Simulation summary

Ag5CuGaSn (Pmm2); PBE; cell volume per atom 17.7 A^3/atom
Sr2Ag5Cd5 (P-6m2); PBE; density 7.361 g/cm3; mean nearest-neighbour (NN) spacing 2.979 Å; lattice parameter a 5.935 Å; unit-cell edge length c 9.441 Å; first-shell ⟨d⟩ at the Ag site 2.915 Å
MgScGaO4 (R3m), -1.5% biaxial strain in the (0001) plane; SevenNet-l3i5 (machine-learned potential); cell volume per atom 11.4 A^3/atom
La3Si2 (P4/mbm), at 4 GPa; optB86b-vdW; electronic DOS in a window of about ±0.2 eV centered on the Fermi energy 1.079 states/eV per atom
LaNbO4 (I41/a); revPBE; calculated VBM–CBM gap 4.17 eV [experiment: LaNbO4 (monoclinic fergusonite, C2/c): band gap 4.35 eV (powder, UV-vis diffuse reflectance)]
MnS2 (manganese disulfide) (Pnnm); rev-vdW-DF2 (remark: not the ground state); density 4.746 g/cm3; mean nearest-neighbour (NN) spacing 2.233 Å; lattice parameter a 4.673 Å; length of lattice vector b 5.534 Å; unit-cell edge length c 3.222 Å; smallest separation between any manganese atom and another atom 2.233 Å [experiment: MnS2 (hauerite, Pa-3): density 3.4816 g/cm³ (X-ray)]
ordered Hf0.5Ti0.5N (P-6m2); rSCAN; electronic DOS in a window of about ±0.2 eV centered on the Fermi energy 0.275 states/eV per atom
Pb4Se3Te (C2/m), +0.75% biaxial strain in the (100) plane; mBJ; calculated smallest valence-to-conduction band gap at the same k-point 0.932 eV